Simulation summary

formula & symmetry & method & result & observed \\
\hline
Sc3SbSe2 & C2/c & r2SCAN & bulk modulus B 79 GPa & - \\
1T-HfTe2 & - & r2SCAN+D4 & formation energy per atom -0.99 eV/atom & - \\
Mg2CaN2 & P-3m1, trigonal & r2SCAN+rVV10 & highest AO figure of merit for longitudinal acoustic waves 5.45 10⁻¹⁵ s³/kg; Brillouin figure (n⁷p²/ρv)_max 54.0 10⁻⁹ m² s/kg; pressure derivative of the average refractive index (dn/dP) -4.27 10⁻³ per GPa; largest stress-optical coefficient 8.40 per TPa & - \\
RhTiAs & Pnma, orthorhombic & PBEsol & volume 14.7 Å³/atom & volume 14.88 Å³/atom (diffraction) \\